AgBa₃TeO₆Cl in P2₁/m; HSE06; calculated band gap E_g 2.5 eV
Pt₆IrNbB in P4/mcc; r2SCAN+rVV10; calculated band gap E_g 0.0 eV
RbSbO₃ in R3̄; HSE06; calculated band gap E_g 4.6 eV
BiSc₃B₄O₁₂ in R3; DD-r2SCANH with spin-orbit coupling; calculated band gap E_g 5.5 eV
KLaNb4O12 in Pmn21; HSE06; calculated band gap E_g 4.2 eV
BiPb₃Te₄ in Pm3̄m; r2SCAN+rVV10; calculated band gap E_g 0.0 eV
Cd₇B₄O₁₂ in P2₁/c; G0W0 with spin-orbit coupling; calculated band gap E_g 2.8 eV
Ta₄TlSb₁₁O₃₂ in P1; r2SCAN; calculated band gap E_g 1.6 eV
V₂TiO₇ in Pa3̄; r2SCAN+U; calculated band gap E_g 2.5 eV
PbCa₃S₄ in I4₁32; HSE06; calculated band gap E_g 3.4 eV
ZnTi₂O₁₀As₂ in P2₁/c; r2SCAN+rVV10; calculated band gap E_g 3.5 eV
PbSnB₂O₆ in R3̄; HSE06; calculated band gap E_g 4.9 eV
SnGaCuSeS₃ in C2/m; HSE06; calculated band gap E_g 1.4 eV
TaAl₆CuBa₁₆Sb₈S₄₀ in Cm; HSEsol; calculated band gap E_g 1.7 eV
Os₂Si in P3̄m1; r2SCAN+rVV10; calculated band gap E_g 0.0 eV
WTiN₃ in Cmcm; PBEsol; calculated band gap E_g 0.0 eV
IrTaO4 in P21/c; HSE06; calculated band gap E_g 1.6 eV
KB4CN3 in Pmm2; HSE06; calculated band gap E_g 2.4 eV
rock-salt calcium selenide; HSE06; calculated band gap E_g 3.0 eV; vs experimental value: band gap = 3.85 eV (NaCl structure, 2 K, indirect, X-Gamma)
Sn₇Co₃ in Im3̄m; r2SCAN; calculated band gap E_g 0.0 eV
WBeCa₂O₆ in Fm3̄m; r2SCAN; calculated band gap E_g 3.0 eV
indium monosulfide in Pnnm, start: r²SCAN; GW (G0W0@r2SCAN); calculated band gap E_g 2.4 eV; vs experimental value: band gap = 2.11 eV (orthorhombic, single crystal, 10 K, optical absorption)
PbCu₂La₂ in Cmmm; r2SCAN; calculated band gap E_g 0.0 eV
Nb3Si5As in C2; HSE06; calculated band gap E_g 0.0 eV